Simulation summary

Crystal; Symmetry; System; measured; Theory; Remark; Volume [Å³/atom]
tetragonal platinum(II) sulfate; I-4, tetragonal; -; -; r²SCAN; -; 12.2
rhombohedral AlInS3; R3m, rhombohedral; +1.5% equibiaxial strain in (0001); -; rev-vdW-DF2; -; 22.5
trigonal ZnVCaF6; P312, trigonal; -; -; r²SCAN+D3(BJ); -; 13.1
orthorhombic ordered Ga0.25Al0.75P0.75As0.25; Pmm2, orthorhombic; -; -; r²SCAN+D4; -; 20.8
CH4; I-43m; -; -; r²SCAN+D3(BJ); doubtful: two programs disagree under rev-vdW-DF2; 8.8
trigonal Al2Nb3Ti3C4; P3m1, trigonal; -; -; GGA-PBEsol; -; 12.7
cubic Lu4NO3; Pm-3m, cubic; -; -; r²SCAN; -; 12.8
epsilon-indium monoselenide; -; +2.4% [0001] uniaxial strain; -; r²SCAN+D3(BJ); -; 30.1
rhombohedral Cu2MgBa; R3m, rhombohedral; -; -; GGA-PBEsol; -; 24.4
orthorhombic WHfSi; Pnma, orthorhombic; -; -; SG4; -; 16.2
TiNi4Au; F-43m; -; -; LDA; -; 11.7
orthorhombic TaLaN2O; Pmc21, orthorhombic; -; -; WC; -; 13.1
trigonal InCu2LaO4; P-3m1, trigonal; -1.5% equibiaxial strain in (0001); -; HISS+SOC; -; 15.5
SrIrZn; P-6m2; -; -; HSE; -; 23.1
rhombohedral PtNa2I6; R-3, rhombohedral; -; -; HSE06+D3(BJ); -; 32.6
tetragonal ordered CuIn0.5Ga0.5Te2; I-4, tetragonal; under 8 GPa pressure; -; GGA-PBEsol; -; 25.1
V3Ag; Cmmm; -; -; r²SCAN; -; 14.2
orthorhombic copper metasilicate; Pmma, orthorhombic; -; CuSiO3 (R-3): volume 15.50 Å³/atom (diffraction); PET-OMat-S+D3(BJ) (machine-learned potential); not the ground state; 11.6
triclinic GaKGeSeS3; P1, triclinic; -; -; PET-OMAD-S+D3(BJ) (machine-learned potential); -; 24.6
hexagonal TiZr3Hf2N6; P-62m, hexagonal; -; -; SCAN; -; 11.4
HgYOSe; C2; -; -; WC; -; 20.4
tetragonal AgIr2Mg3; P4/mmm, tetragonal; -; -; GGA-PBEsol; -; 15.5
tetragonal Cu3NbMg2; P4/mmm, tetragonal; -; -; MACE-MPA-0 (machine-learned potential); -; 15.3
monoclinic CaGeS2; Pm, monoclinic; -; -; optB86b-vdW; -; 22.0
orthorhombic ordered Zr0.5Ti0.5GeO4; Immm, orthorhombic; under 2.5 GPa pressure; -; rev-vdW-DF2+U; -; 10.8
magnesium aluminate spinel; -; -; volume 9.45 Å³/atom (diffraction); LDA; -; 9.3
rhombohedral BiMgO3; R-3, rhombohedral; -2% equibiaxial strain in (10-10); -; MACE-MPA-0 (machine-learned potential); -; 13.6
monoclinic MgSiSb2; Cm, monoclinic; -; -; r²SCAN; -; 30.3
hexagonal gold(III) fluoride; P6322, hexagonal; -; -; MS1; -; 14.7
orthorhombic CuCd2Ti6; Fmmm, orthorhombic; -; -; r²SCAN+SOC; -; 17.1
YSc3Al2N6; P2/m; -; -; GGA-PBEsol; -; 10.9
trigonal In2Ag3Ni; P-3m1, trigonal; -; -; HSE; -; 17.6